Calculated properties

- LaRe2Si2 (Imma): r2SCAN meta-GGA net moment 0.0 μB/atom
- Mg5Ni3Sb (C222): DFT (PBE) net moment 0.0 μB/atom
- Zr9Os8Cl2 (P-4m2): DFT (PBE) net moment 0.0 μB/atom
- Ag2In2GeS6 (Cc): r2SCAN+rVV10 net moment 0.0 μB/atom
- La2Sb2AsTe (P4/nmm): r2SCAN+rVV10 net moment 0.0 μB/atom
- Ba3Ca3InBi2 (P-62m): DFT (PBE) net moment 0.1 μB/atom
- EuCuAs (P63/mmc): r2SCAN+rVV10 net moment 2.3 μB/atom; vs measured: saturation moment per atom 2.347 μB (hexagonal BeZrSi-type, single crystal, in a saturating field, 2 K, magnetometry)
- Ta3Ni4Si4 (Immm): DFT (PBE) net moment 0.0 μB/atom
- Ca(BrO3)2 (Fdd2): r2SCAN meta-GGA net moment 0.0 μB/atom
- Cs2CdF4 (I4/mmm): r2SCAN meta-GGA net moment 0.0 μB/atom
- BiMg2AlO6 (C2): r2SCAN meta-GGA net moment 0.0 μB/atom
- BeSbF5 (P21): r2SCAN+rVV10 net moment 0.0 μB/atom
- LuVO3 (Cc): r2SCAN meta-GGA (remark: the magnetic order is undecided) net moment 0.4 μB/atom
- double perovskite Ca2MnWO6: r2SCAN meta-GGA net moment 0.0 μB/atom
- MnIrAl (P63/mmc): r2SCAN meta-GGA net moment 0.0 μB/atom
- RbLiBe2Cl6 (P1): DFT (PBE) net moment 0.0 μB/atom